First-principles data

As measured, Tl2Hg3Te4 (C2/c) has an optical gap of 0.9 eV (at an unstated temperature). Tl2Hg3Te4 (C2/c) was studied in r2SCAN, where its calculated least direct gap equals 1.23 eV.

Within r2SCAN+U, Co$_{2}$MnFe$_{2}$HfO$_{8}$ (#12) is found to have a calculated least direct gap of 2.20 eV.

potassium zinc molybdenum fluoride (KZnMoF$_{6}$) (#129) was studied in r2SCAN, where its calculated least direct gap equals 2.61 eV.

Within HSE06, Ag2ZrCl6 (P-31c) is found to have a calculated least direct gap of 3.42 eV.

KAgV2O6 (C2/c) was studied in HSE06, where its calculated least direct gap equals 3.48 eV.

Within HSE06, rubidium lithium indium iodide (Rb$_{2}$LiInI$_{6}$) (#79) is found to have a calculated least direct gap of 2.20 eV.

As measured, InSe (layered) has a smallest direct gap of 1.42 eV (optical). indium selenide (InSe) (#58) was studied in HSE06, where its calculated least direct gap equals 2.01 eV.

Within HSE06, potassium calcium magnesium phosphide (K$_{2}$CaMgP$_{2}$) (#72) is found to have a calculated least direct gap of 2.59 eV.

Within HSE06, SbAsP2Se6 (P1) is found to have a calculated least direct gap of 1.24 eV.

cesium tungsten sulfide (Cs$_{2}$WS$_{4}$) (#31) was studied in HSE06, where its calculated least direct gap equals 3.21 eV.

Ga3PSe3 (Pc) was studied in HSE06, where its calculated least direct gap equals 1.91 eV.

NaNbS2 (P63/mmc) was studied in HSEsol, where its calculated least direct gap equals 1.92 eV, its density equals 4.33 g/cm³ and its energy above competing phases equals -66 meV/atom.

MgCd(CO$_{3}$)$_{2}$ (#163) was studied in HSE06, where its calculated least direct gap equals 6.10 eV.

Within r2SCAN, NaClO$_{4}$ (#121) is found to have a calculated least direct gap of 7.32 eV.

Within HSEsol, Cd$_{2}$SiTe$_{4}$ (#111) is found to have a calculated least direct gap of 1.77 eV, a density of 5.53 g/cm³ and an energy above competing phases of 29 meV/atom.

cubic RbPbBr3 (Pm-3m) was studied in HSEsol, where its calculated least direct gap equals 2.02 eV, its calculated band gap with spin-orbit coupling equals 0.70 eV, its density equals 4.37 g/cm³ and its energy above competing phases equals 56 meV/atom.